DFT results

Crystal; Space group; Functional; Enthalpy of formation [eV per atom]; experiment
hexagonal Laves phase ZrAl₂; -; PBE; -0.5; formation enthalpy -168.9 kJ/mol, or -0.5835 eV/atom (C14 Laves, MgZn2 type (hP12), 298 K, solution calorimetry in liquid Al)
tetragonal HfPt₂Cu; I4/mmm, #139; r2SCAN; -0.9; -
tetragonal NaZnSb; P4/nmm, #129; r2SCAN+rVV10; -0.4; -
RbAuAs2; Cmce; r2SCAN+rVV10; -0.4; -